Mg15GaSi15BAs32 [P1], (10-1) surface | DFT-r2SCAN | surface energy 0.70 J/m²
Ta2Ti (100) surface [P42/mnm, No. 136] | DFT-r2SCAN | surface energy 2.39 J/m²
PtHf4N3 [P63/mmc], no spin | DFT-r2SCAN | density 14.69 g/cm³ | cohesive energy 7.30 eV/atom | states at Fermi level 0.456 per eV per atom
Na12Nb4O17 [Cm, No. 8] | DFT-HSE06 | calculated least direct gap 4.72 eV | calculated band gap with spin-orbit coupling 4.71 eV | density 3.74 g/cm³ | energy above competing phases 38 meV/atom
Pb12Ti11TcO35Cl [P4mm] | DFT-r2SCAN | shear modulus 40 GPa | Young's modulus 101 GPa
Zr2ScTlSe6 [P-31m, No. 162], neutral V_Tl | DFT-r2SCAN | change of the net moment by a vacancy 0.00 μB
RuPtSbTe3 [P21, No. 4] | r²SCAN+rVV10 | calculated band gap 0.00 eV
CuLiSi2B12 (010) surface [Cc, No. 9] | DFT-r2SCAN | surface energy 1.97 J/m²
Pt9Rh3Er4 [Pm-3m, No. 221] | DFT-r2SCAN | shear modulus 84 GPa | Young's modulus 218 GPa
Ta3Ca2KO10 [P21/m, No. 11] | DFT-r2SCAN | energy of formation -3.18 eV per atom
VMnP [Pnma] | r²SCAN+rVV10 | shear modulus 119 GPa | Young's modulus 294 GPa
Zr6Sc4KC9F2 [R-3m, No. 166] | r²SCAN+rVV10 | bulk modulus 155 GPa
Al2GeS2 [P-3m1] | DFT-HSE06 | calculated least direct gap 0.92 eV | calculated band gap with spin-orbit coupling 0.00 eV
Ga5O7 [Pc, No. 7], neutral V_Ga | DFT-r2SCAN | change of the net moment by a vacancy 1 μB
Zr16Hf4O37S [P1, No. 1] | DD-r²SCANH with spin-orbit coupling | calculated band gap 2.06 eV
TaSrRb2O3N [Pc, No. 7] | r²SCAN+U ΔSCF, scaled to measurement | energy of Ce³⁺'s lowest 4f-5d absorption 2.15 eV | energy of Ce³⁺'s 5d-4f emission 1.86 eV
Sb7Te [R-3m, No. 166] | r²SCAN+rVV10 | energy of formation 0.03 eV per atom
NiCo2Ge3 [Cmmm, No. 65] | DFT-r2SCAN | energy of formation -0.11 eV per atom
Ti2Ge [I4/mmm, No. 139] | DFT-r2SCAN | energy of formation -0.65 eV per atom
V7TaAl6Ga3Zn14CuN32 [P1, No. 1], Li_Zn | the study of a defect (r²SCAN, along one configuration coordinate) | defect's Huang-Rhys factor 2.3 | room-temperature width of the acceptor's emission band 0.30 eV
Pt2PdBa [Cm, No. 8] | DFT-r2SCAN | bulk modulus 123 GPa
Ti2MnCu2Hg2 [I4/mmm] | DFT-r2SCAN | energy of formation -0.03 eV per atom
ZnAg2O2 [P41212, No. 92] | DFT-HSE06 | volume 14.4 Å³ per atom
ordered MgSe0.5S0.5 [Pmmn, No. 59] | a fit to the RPA's screening (on r²SCAN's bands) | inverse range of the screening 1.25 Å⁻¹
BiMgK [P63/mmc, No. 194] | DFT-r2SCAN | energy of formation -0.51 eV per atom
Ga6Ni4Ca [P-6m2, No. 187] | DFT-r2SCAN | shear modulus 50 GPa | Young's modulus 132 GPa
CdPd [P4/mmm, No. 123] | DFT-r2SCAN | volume 16.9 Å³ per atom [measured: volume = 16.64 Å³/atom (diffraction)]
ZnSb2F8 [C2/m, No. 12] | r²SCAN+rVV10 | volume 14.1 Å³ per atom
Co2LuB2 [I4/mmm, No. 139], dilute Cu solute | DFT-r2SCAN | heat of solution of Cu 0.84 eV | heat of solution of Cu at saturation 0.88 eV | change of volume by one atom of Cu -1.8 Å³ | excess of the heat at saturation over that from the element 0.04 eV
SnSeS [Pnma, No. 62] | r²SCAN+rVV10 | shear modulus 25 GPa | Young's modulus 64 GPa
K2MoTeF12 [P1] | r²SCAN+rVV10 | shear modulus 12 GPa | Young's modulus 31 GPa
marcasite-type RuAs2 [Pnnm] | DFT-r2SCAN | volume 16.9 Å³ per atom [measured: volume = 16.61 Å³/atom (diffraction)]